{"formula": "cubic ordered CdTe0.75Se0.25", "sg": "P-43m, no. 215", "case": "(111) in-plane biaxial strain of +1%, no out-of-plane cell relaxation", "xc": "SevenNet-l3i5 (machine-learned potential)", "E_strained − E_unstrained [meV atom⁻¹]": 1.792, "average in-plane stress (tensile positive) [GPa]": 0.810}
{"formula": "monoclinic HfTiGeSi3", "sg": "C2, no. 5", "case": "uniaxial strain ∥ [100]: +1%", "xc": "GGA-PBE", "calculated bandgap energy [eV]": 0.00}
{"formula": "MnFePtNi", "sg": "P4mm", "xc": "MACE-MPA-0 (machine-learned potential)", "atomic volume [Å³/atom]": 13.3}
{"formula": "rhombohedral Mn2NiAuBi2", "sg": "R3m, no. 160", "xc": "GGA-PBE", "DOS within ~0.2 eV of E_F [states/eV per atom]": 0.245, "degree of spin polarisation around E_F [%]": 46.10, "highest spin moment of any atom [μB]": 4.092}
{"formula": "rhombohedral Hf5CN4", "sg": "R-3m, no. 166", "xc": "DFT-LDA", "atomic volume [Å³/atom]": 11.3}
{"formula": "aluminum nitride", "xc": "rSCAN", "atomic volume [Å³/atom]": 10.4, "measured": "volume = 10.43 Å³/atom (diffraction)"}
{"formula": "tetragonal TlReS4", "sg": "I41/amd, no. 141", "case": "under an applied pressure of 1 GPa", "xc": "GGA-PBE", "calculated E_g (direct) [eV]": 0.995}
{"formula": "GeSi3", "sg": "Fmm2", "case": "-0.5% uniaxial strain along [001]", "xc": "Tersoff (force field)", "atomic volume [Å³/atom]": 21.9}
{"formula": "tetragonal BaPbSn2O6", "sg": "P4/mmm, no. 123", "case": "uniaxial strain ∥ [110]: +0.8%", "xc": "r²SCAN", "E_strained − E_unstrained [meV atom⁻¹]": 0.582, "σ_uniaxial (tensile > 0) [GPa]": 1.927}
{"formula": "Cs2S3", "sg": "Cmc21", "xc": "DFT-LDA", "remark": "without LO-TO splitting", "highest Γ-point phonon frequency [cm⁻¹]": 445}
{"formula": "tetragonal HfNbO4", "sg": "P-4m2, no. 115", "xc": "MACE-MPA-0 (machine-learned potential)", "lowest optical phonon frequency at Γ (imaginary shown as negative) [cm⁻¹]": 60.39}
{"formula": "InBN2", "sg": "P-6m2", "xc": "DFT-LDA", "remark": "without LO-TO splitting", "highest Γ-point phonon frequency [cm⁻¹]": 917}
{"formula": "trigonal Hf3W3Zr2C4", "sg": "P3m1, no. 156", "case": "(0001) in-plane biaxial strain of +2.4%", "xc": "PET-MAD-S 1.6 (machine-learned potential)", "atomic volume [Å³/atom]": 15.3}
{"formula": "tetragonal IrRh2Al", "sg": "P4/mmm, no. 123", "xc": "PW91", "calculated bandgap energy [eV]": 0.00}
{"formula": "tetragonal Co3Pt2Pd", "sg": "P4/mmm, no. 123", "case": "uniaxial strain ∥ [110]: +1.6%", "xc": "GGA-PBEsol", "total magnetic moment per atom [Bohr magnetons per atom]": 1.11}
{"formula": "PbCdSSe", "sg": "P4/mmm", "xc": "SCAN", "calculated bandgap energy [eV]": 0.00}